Compound & Symmetry & System & Theory & Remark & Computed electronic band gap [eV] & expt. \\
\hline
TaTiS$_2$Te$_2$ & - & ultrathin sheet, ε$_{biax}$ = +2% in plane & LDA & - & 0.00 & - \\
GeSi2N4 & P21/m & -1.5% biaxial strain in the (001) plane & HSE06@PBE & - & 5.36 & - \\
orthorhombic In$_2$Sc$_2$YN$_5$ & Imm2 & biaxially strained by +2% in the (001) plane, cell otherwise fixed & HSE06 & - & 2.07 & - \\
monoclinic ordered Zr$_{0.5}$Ti$_{0.5}$O$_2$ & P2$_1$/m & at a pressure of 9 GPa & PBEsol & - & 2.92 & Zr0.5Ti0.5O2 (alloy, Pbcn) at ambient pressure: band gap = 3.65 eV (diffuse reflectance at room temperature) \\
collinsite (MgCa$_2$H$_4$P$_2$O$_{10}$) & - & (001) plane strained biaxially by +1% & PBE0@PBE & - & 8.20 & - \\
tetragonal Al$_{12}$MoNbTi$_2$ & P4/mmm & - & PBEsol & - & 0.00 & - \\
iron dibromide (FeBr$_2$) & - & ultrathin sheet, ε$_{biax}$ = +3% in plane & HSE06 & doubtful: the run may have ended in a false, metastable or unconverged electronic or spin state & 0.00 & - \\
hexagonal AlBP$_2$ & P-6m2 & - & LDA & - & 0.67 & - \\
cubic AgCu$_3$Br$_4$ & P-43m & (001) plane strained biaxially by -2% & GLLB-SC & - & 2.04 & - \\
Ti2Ni2AlP & R3m & - & HSEsol & - & 0.66 & - \\
Cd$_2$AsI & - & ultrathin sheet & HSE06@PBE & - & 0.93 & - \\
wurtzite zinc monoxide & P6$_3$mc & - & PBE+D3 & - & 0.84 & band gap = 3.37 eV (wurtzite) \\
orthorhombic strontium zirconium trioxide (SrZrO$_3$) & Pnma & +1.5% axial strain along [010] at fixed cross-section & HSEsol & - & 5.24 & - \\
rocksalt potassium hydride & - & - & HSE06 & - & 4.25 & - \\
orthorhombic ordered GaP$_{0.5}$As$_{0.5}$ & Pmn2$_1$ & +1.6% strain applied along the [010] axis & HSE06@PBE & - & 1.86 & unstrained GaP0.5As0.5 (alloy, F-43m): band gap = 2.0 eV (300 K) \\
monoclinic ordered Si$_{0.5}$Ge$_{2.5}$N$_4$ & Cc & - & PBEsol & - & 2.69 & - \\
LaCuOS & P4/nmm & -1% biaxial strain in the (001) plane & HSE06 & - & 2.91 & unstrained LaCuOS (ZrCuSiAs type, P4/nmm): band gap = 3.1 eV \\
inverse spinel MgGa2O4 & Imma & - & PBE+D3(BJ) & - & 2.77 & - \\
tetragonal ordered Hf$_{0.5}$Zr$_{0.5}$O$_2$ & P-4m2 & (001) plane strained biaxially by +0.8% & HSE06@PBE & - & 6.13 & - \\
rhombohedral zinc silicon nitride (ZnSiN$_2$) & R3m & biaxially strained by +1.6% in the (0001) plane, cell otherwise fixed & HSE06@PBE & - & 2.00 & - \\
GeS & - & sheet, on the lattice of GeSe & PBEsol & - & 1.51 & - \\
trigonal ordered GeS$_{0.8}$Se$_{1.2}$ & P-3m1 & - & vdW-DF-C09 & - & 0.00 & - \\
A15 trivanadium silicide & Pm-3n & (111) plane strained biaxially by -3% & AM05 & - & 0.00 & unstrained V3Si (Pm-3n): band gap = 0 eV (a metal, no gap) \\
Pb2HgS3 & P3m1 & - & PBE & - & 0.44 & - \\